CdZn4S4Se (space group I-4m2, #119) / DFT (LDA) (remark: without LO-TO splitting) / highest zone-center phonon frequency 334 cm⁻¹
In2Se (space group P-3m1, #164), biaxially strained by -1.5% in the (11-20) plane, cell otherwise fixed / HSEsol (remark: without LO-TO splitting) / highest zone-center phonon frequency 138 cm⁻¹
ordered Al0.8Ga0.2N (space group Immm, #71), (001) biaxial strain, ε = -2.4% / DFT-PBEsol (remark: without LO-TO splitting) / highest zone-center phonon frequency 792 cm⁻¹
zinc-blende Si0.5Ge0.5 / DFT-PBEsol (remark: without LO-TO splitting) / highest zone-center phonon frequency 407 cm⁻¹ [expt.: Si0.5Ge0.5 (diamond-type random alloy, Fd-3m): highest zone-centre phonon = 490 cm⁻¹ (film, 300 K, Raman scattering)]
Tl2CdZnF6 (space group P4/mmm, #123) / DFT-PBEsol (remark: without LO-TO splitting) / highest zone-center phonon frequency 481 cm⁻¹
Cd2AsBr (space group I-42d, #122) / DFT-PBEsol (remark: without LO-TO splitting) / highest zone-center phonon frequency 245 cm⁻¹
YRuAl (space group P-6m2) / BEEF-vdW (remark: without LO-TO splitting) / highest zone-center phonon frequency 333 cm⁻¹
NaLi2V3O6 (space group Cm, #8), lattice parameters set to NaLi2Nb3O6 values / PET-OMAD-S (machine-learned potential) (remark: without LO-TO splitting) / highest zone-center phonon frequency 610 cm⁻¹
AlB2-type TaB2 (space group P6/mmm, #191) / HSEsol (remark: without LO-TO splitting) / highest zone-center phonon frequency 811 cm⁻¹
Y2W2S9 (space group P-1, #2) / PET-OMAD-S (machine-learned potential) (remark: without LO-TO splitting) / highest zone-center phonon frequency 470 cm⁻¹
hexagonal diamond Si (space group P6_3/mmc, #194), +0.5% uniaxial deformation along [0001] / WC (remark: without LO-TO splitting) / highest zone-center phonon frequency 509 cm⁻¹ [expt.: unstrained Si (4-layer polytype, P63/mmc): highest zone-centre phonon = 516 cm⁻¹ (powder, Raman at room temperature)]
ScSnSbTe4 (space group R3m, #160) / rVV10 (remark: without LO-TO splitting) / highest zone-center phonon frequency 212 cm⁻¹
Ga5AlP4As2 (space group P3m1), +2% uniaxial strain along [11-20], other dimensions held / DFT-HSE06 (remark: without LO-TO splitting) / highest zone-center phonon frequency 473 cm⁻¹
ordered Ge0.75Sn0.25 (space group R-3m, #166) / DFT-r2SCAN (remark: without LO-TO splitting) / highest zone-center phonon frequency 281 cm⁻¹
AgBiOTe (space group Cmme, #67), external pressure of 1.5 GPa / DFT-r2SCAN (remark: without LO-TO splitting) / highest zone-center phonon frequency 390 cm⁻¹
La3LuS6 (space group P3m1, #156) / PET-OMAD-S+D3(BJ) (machine-learned potential) (remark: doubtful: it relaxed to a cell whose proportions differ from the given one's by over 8%; without LO-TO splitting) / highest zone-center phonon frequency 273 cm⁻¹
TiIrRhPt (space group Pmmm), +3% uniaxial strain along [100] / DFT-HSE06 (remark: without LO-TO splitting) / highest zone-center phonon frequency 232 cm⁻¹
CaTa2O6 (space group P-31m) / DFT-r2SCAN (remark: without LO-TO splitting) / highest zone-center phonon frequency 761 cm⁻¹
TaNbCo4Al6 (space group I4/mmm, #139), (100) biaxial strain, ε = -0.5% / PET-OMAD-S (machine-learned potential) (remark: without LO-TO splitting) / highest zone-center phonon frequency 394 cm⁻¹
In3BAs3Sb (space group Pm, #6) / DFT-PBEsol (remark: without LO-TO splitting) / highest zone-center phonon frequency 507 cm⁻¹
MgAu2SiSe4 (space group I-42m) / DFT-HSE06 (remark: without LO-TO splitting) / highest zone-center phonon frequency 404 cm⁻¹
BTe (space group P-3m1, #164) / DFT (LDA) (remark: without LO-TO splitting) / highest zone-center phonon frequency 1012 cm⁻¹
Cs2Ag3H5 (space group C2/m, #12), lattice parameters set to Cs2Na3H5 values / DFT-r2SCAN (remark: without LO-TO splitting) / highest zone-center phonon frequency 1538 cm⁻¹
full-Heusler TiFe2Si / DFT-PBEsol (remark: without LO-TO splitting) / highest zone-center phonon frequency 350 cm⁻¹
C11b Cr2Al (space group I4/mmm) / DFT-r2SCAN (remark: without LO-TO splitting) / highest zone-center phonon frequency 404 cm⁻¹
Sc2Ru3In (space group Cmmm, #65) / HSE12s (remark: without LO-TO splitting) / highest zone-center phonon frequency 267 cm⁻¹
Ti5S2Se6Te2 (space group P3m1, #156) / r²SCAN+rVV10 (remark: without LO-TO splitting) / highest zone-center phonon frequency 362 cm⁻¹
ordered Sn0.1875Si0.3125Ge0.5 (space group R3m, #160) / PET-OMAD-S (machine-learned potential) (remark: without LO-TO splitting) / highest zone-center phonon frequency 379 cm⁻¹
Ta4WMoAg2 (space group Amm2) / PET-OMAD-S (machine-learned potential) (remark: without LO-TO splitting) / highest zone-center phonon frequency 225 cm⁻¹
Ta3AlC2 (space group P63/mmc), at 16 GPa / DFT-PBEsol (remark: without LO-TO splitting) / highest zone-center phonon frequency 760 cm⁻¹
ZnAgAsO4 (space group Cmcm, #63) / r²SCAN+D3(BJ) (remark: without LO-TO splitting) / highest zone-center phonon frequency 865 cm⁻¹
ordered SnSe0.5S1.5 (space group R-3m, #166) / DFT-r2SCAN (remark: without LO-TO splitting) / highest zone-center phonon frequency 312 cm⁻¹